Computed values

When Ta2O5(CO2) in P1 is calculated with r2SCAN+rVV10, the ΔEf is -2.5 eV atom⁻¹.
When InSbSn3 (011) in Imma is calculated with r2SCAN+rVV10 (remark: perhaps lowered by a distortion), the surface energy γ is 0.7 J m-2.
We ran r²SCAN on BaMn2OSe2 in P4/mmm and found that its largest atomic magnetic moment is 3.92 μ_B, its magnetisation μ0M is 0.00 T and its energy by which FM order is favored over the best competing order is -170.4 meV per magnetic atom.
We ran HSE on Mg2NbN3 in C2/c and found that its calculated direct band gap is 3.02 eV.
We ran r²SCAN on Al3C in R-3m (no spin) and found that its theoretical density is 2.49 g/cc, its atomization energy per atom is 4.45 eV atom⁻¹ and its density of states at the Fermi energy is 0.274 per eV per atom.
We ran r2SCAN+U on O10Tc2Ti3 in I41md and found that its modulus of elasticity in shear is 105 GPa and its elastic modulus (E) is 276 GPa.
When Ta6Co7 in R-3m is calculated with r²SCAN, the bulk modulus K is 211 GPa.
When AlCo2Zn in Fm-3m is calculated with GGA-PBEsol, the volume is 11 Å^3/atom.
When AgCl12Cs4Mn2Tl in Cmmm is calculated with HSE (remark: the magnetic order is undecided), the largest atomic magnetic moment is 4.13 μ_B, the magnetisation μ0M is 0.15 T and the energy by which FM order is favored over the best competing order is 28 meV per magnetic atom.
When HfNNi2 in P21/c is calculated with r²SCAN (remark: the magnetic order is undecided), the largest atomic magnetic moment is 0.81 μ_B, the magnetisation μ0M is 0.28 T, the magnitude of the spin polarisation P at the Fermi energy is 52 % and the energy by which FM order is favored over the best competing order is 0.0 meV per magnetic atom.
As measured, InKTe2 (I4/mcm) has a volume of 33.78 Å³/atom (296 K, diffraction). We ran r2SCAN+rVV10 on InKTe2 in I4/mcm and found that its volume is 34 Å^3/atom.
We ran r²SCAN on O12RbW4 in Im-3m and found that its bulk modulus K is 247 GPa.
When Mg6Mo2O9 in P-31m is calculated with r2SCAN+U, the net magnetic moment μ is 0.0 μB/atom.
When Co4FeGe in C2/m is calculated with r²SCAN, the calculated energy band gap is 0.0 eV.
We ran r²SCAN on Ge3Nb in P-1 and found that its theoretical density is 7.15 g/cc, its formation energy ΔEcp relative to the most competing phases is 93 meV atom⁻¹, its atomization energy per atom is 4.67 eV atom⁻¹ and its density of states at the Fermi energy is 0.33 per eV per atom.
Experiment gives Fe2TiO5 (pseudobrookite, Cmcm) a formation enthalpy of -1753.5 kJ/mol, or -2.2717 eV/atom (298 K). We ran r2SCAN+U on Fe2TiO5 in Pm and found that its ΔEf is -2.1 eV atom⁻¹.
We ran HSE on CsNaPdTe2 in Cmc21 and found that its calculated direct band gap is 1.89 eV.
When Mn2O6W in P321 is calculated with r2SCAN+U, the theoretical density is 6.66 g/cc and the formation energy ΔEcp relative to the most competing phases is 57 meV atom⁻¹.
When LiTi2Fe2Rh4Ga3 in P-3m1 is calculated with GGA-PBEsol, the net magnetic moment μ is 0.0 μB/atom.
We ran r2SCAN, at 300 K with vibrations on BeWN2 in R3m and found that its r2SCAN volume at 300 K including vibrational effects is 8.96 Å^3/atom.
When CHf6Zr2 in Pmn21 is calculated with r²SCAN, the theoretical density is 11.26 g/cc, the formation energy ΔEcp relative to the most competing phases is 53 meV atom⁻¹, the atomization energy per atom is 6.57 eV atom⁻¹ and the density of states at the Fermi energy is 0.58 per eV per atom.
We ran r²SCAN on CoGePd in P4/nmm and found that its net magnetic moment μ is 0.0 μB/atom.
When InO4V-V is calculated with GGA-PBEsol, the ΔEf is -2.0 eV atom⁻¹.
When Li8O13S3 in Fm-3c is calculated with r²SCAN, the theoretical density is 2.31 g/cc, the formation energy ΔEcp relative to the most competing phases is 134 meV atom⁻¹ and the atomization energy per atom is 4.34 eV atom⁻¹.